First-principles data

| Formula | Symmetry | Case | Functional | Volume [Å³/atom] | lab value |
|---|---|---|---|---|---|
| fluorite CaF2 | - | ε_[001] = +0.5%, uniaxial | MACE-MPA-0 (machine-learned potential) | 14.2 | unstrained CaF2 (Fm-3m): volume = 13.59 Å³/atom (298 K, diffraction) |
| VHf3O8 | P-4m2 | at 6 gigapascals | r2SCAN | 10.2 | - |
| ZnMnO2 | P3m1 | (0001) biaxial strain, ε = +1.5% | rigid-ion Morse (force field) | 12.8 | - |
| ZnCdSe2 | P3m1 | - | PET-OMat-S+D3(BJ) (machine-learned potential) | 25.6 | - |
| Au3Co3Ru2 | P4mm | ε_[100] = +1%, uniaxial | PBEsol | 13.8 | - |
| RhCu | P-6m2 | +1% biaxial strain in the (0001) plane | CHGNet 0.3.0 (machine-learned potential) | 13.4 | - |
| Mg5ZnS6 | R3 | - | r²SCAN+D4 | 21.9 | - |
| FeSr2SO6 | Fm-3m | - | PET-OMat-S (machine-learned potential) | 11.3 | - |
| cubic ZrCaO3 | - | at 3 gigapascals | r2SCAN | 13.7 | ZrCaO3 (Pm-3m) at ambient pressure: volume = 12.99 Å³/atom (diffraction) |
| B2 AgLi | - | - | PBEsol | 14.9 | volume = 15.90 Å³/atom (diffraction) |
| CdAg2Mg | Fm-3m | - | r2SCAN | 18.3 | volume = 18.29 Å³/atom (diffraction) |
| BaCl2 | Pnma | - | PET-OMAD-S+D3(BJ) (machine-learned potential) | 27.2 | volume = 29.24 Å³/atom (diffraction) |
| Zn3S2Se | P3m1 | +3% biaxial strain in the (0001) plane | r2SCAN | 21.4 | - |
| Co4Mn3 | R-3m | (0001) biaxial strain, ε = -2% | MEAM (force field) | 11.2 | - |
| TiHfO4 | P21/c | - | r²SCAN+D3(BJ)-ATM | 11.4 | - |
| MoVTaO8 | Cm | ε_[001] = -2%, uniaxial | PBEsol | 13.1 | - |